hexagonal Al5C3N [P63/mmc, #194]
functional: GGA-PBEsol
remark: without LO-TO splitting
highest optical phonon frequency at Γ: 833 1/cm
experiment: Al5C3N (P63mc): highest zone-centre phonon = 855 cm⁻¹ (powder, Raman backscattering)

trigonal In4TeSeS2 [P3m1, #156]
functional: PBE+D3(BJ)
remark: without LO-TO splitting
highest optical phonon frequency at Γ: 259 1/cm

orthorhombic Mg3ZnO4 [Imm2, #44], +2% uniaxial strain along [100]
functional: GGA-PBE
remark: without LO-TO splitting
highest optical phonon frequency at Γ: 535 1/cm

cubic BaTaO3 [Pm-3m, #221], +3% biaxial strain in the (111) plane
functional: PET-OMAD-S (machine-learned potential)
remark: without LO-TO splitting
highest optical phonon frequency at Γ: 526 1/cm

WSe2, ultrathin sheet, +2% biaxial strain in its plane
functional: PET-OMat-S (machine-learned potential)
remark: without LO-TO splitting
highest optical phonon frequency at Γ: 294 1/cm

trigonal InGaAlP3 [P3m1, #156]
functional: GGA-PBE
remark: without LO-TO splitting
highest optical phonon frequency at Γ: 425 1/cm

half-Heusler YPtBi
functional: PET-MAD-S 1.6+D3(BJ) (machine-learned potential)
remark: without LO-TO splitting
highest optical phonon frequency at Γ: 162 1/cm

GeBrI, ultrathin sheet
functional: GGA-PBEsol
remark: without LO-TO splitting
highest optical phonon frequency at Γ: 201 1/cm

rhombohedral AgGaAl [R-3m, #166]
functional: PET-OMat-S (machine-learned potential)
remark: without LO-TO splitting
highest optical phonon frequency at Γ: 229 1/cm

tetragonal ScTaO4 [I-4m2, #119]
functional: MACE-MPA-0 (machine-learned potential)
remark: without LO-TO splitting
highest optical phonon frequency at Γ: 643 1/cm

wurtzite GaAs [P63mc]
functional: GGA-PBEsol
remark: without LO-TO splitting
highest optical phonon frequency at Γ: 264 1/cm
experiment: GaAs (P63mc): highest zone-centre phonon = 267 cm⁻¹ (nanostructure, Raman scattering at room temperature)

RhNi2Al3 [P-3m1]
functional: SevenNet-l3i5 (machine-learned potential)
remark: without LO-TO splitting
highest optical phonon frequency at Γ: 316 1/cm

tetragonal Ba2SbI [P4/mmm, #123], +1.6% biaxial strain in the (001) plane
functional: PET-OMAD-S (machine-learned potential)
remark: without LO-TO splitting
highest optical phonon frequency at Γ: 113 1/cm

tetragonal Pb2SnTiO6 [I4mm, #107]
functional: GGA-PBE
remark: without LO-TO splitting
highest optical phonon frequency at Γ: 789 1/cm

wurtzite SiGe [P63mc], -1.2% uniaxial strain along [11-20]
functional: GGA-PBEsol
remark: without LO-TO splitting
highest optical phonon frequency at Γ: 411 1/cm
experiment: Si0.5Ge0.5 (diamond-type random alloy, Fd-3m): highest zone-centre phonon = 490 cm⁻¹ (film, 300 K, Raman scattering)

rhombohedral PtAuHg2Ge2 [R-3m, #166]
functional: SevenNet-l3i5 (machine-learned potential)
remark: without LO-TO splitting
highest optical phonon frequency at Γ: 136 1/cm